Computed values

KAg2InCl6 (R-3); DFT-PBEsol; bulk modulus B: 17 GPa
Ta2Nb3WC6 (P3m1); DFT-PBEsol; bulk modulus B: 340 GPa
Be2AuGaSe4 (I-42m); PBEsol+D3(BJ); bulk modulus B: 79 GPa
ZrSn3S8 (R-3m); DFT-PBEsol; bulk modulus B: 39 GPa
ScHfIrAg (F-43m); MACE-MPA-0 (machine-learned potential); bulk modulus B: 141 GPa
In2SbP (Cm); PET-MAD-S 1.6 (machine-learned potential); bulk modulus B: 52 GPa
Ta2W3Mo2 (R-3m); EAM (force field); bulk modulus B: 257 GPa
ZnAlAsSe (R3m); DFT-PBEsol; bulk modulus B: 68 GPa
Ag2SnCdCl6 (R3); MACE-MPA-0 (machine-learned potential); bulk modulus B: 38 GPa
Zr3VO (Pm-3m); PBEsol+U; bulk modulus B: 150 GPa
IrRh2Al4 (Cmmm); PET-OMat-S (machine-learned potential); bulk modulus B: 163 GPa
BeTe (P42/mnm); DFT-r2SCAN; bulk modulus B: 55 GPa [observed: BeTe (zinc blende (B3), F-43m): bulk modulus = 66.8 GPa (powder, 300 K)]
Rb2Au6SiGe (R3m); PET-OMat-S (machine-learned potential); bulk modulus B: 55 GPa
Ba2Mg (I4/mmm); DFT-PBEsol; bulk modulus B: 12 GPa
Ta2CrIr (P4/mmm); SevenNet-0 (machine-learned potential); bulk modulus B: 239 GPa
TaNbMn2 (P4/mmm); DFT-PBEsol; bulk modulus B: 249 GPa
LuBiO4 (C2/c); SevenNet-l3i5 (machine-learned potential); bulk modulus B: 114 GPa
TaNbWCu3 (Pm); DFT-PBEsol; bulk modulus B: 208 GPa
La2ZnHgHf2As6 (Pm); PET-OMat-S (machine-learned potential); bulk modulus B: 65 GPa
Ba2SeH2 (I4/mmm); DFT-PBEsol; bulk modulus B: 38 GPa
Co3PdMn4 (Im-3m); DFT-PBEsol; bulk modulus B: 197 GPa
BaMg4Ga2Si (P4/mmm); DFT-PBEsol; bulk modulus B: 46 GPa
ZrInZn2 (P4/mmm); DFT-PBEsol; bulk modulus B: 105 GPa
AuSbO4 (C2/c); DFT-r2SCAN; bulk modulus B: 41 GPa